Calculated properties

Q: What does PET-MAD-S 1.6 (machine-learned potential) give for CuAu-ordered AgInSe2 (space group P-4m2) (remark: without LO-TO splitting)?
A: The top zone-centre optical mode is 207 cm^-1.
Experimentally, AgInSe2 (I-42d) has a highest zone-centre phonon of 219 cm⁻¹ (single crystal, polarised far-infrared reflectivity at room temperature).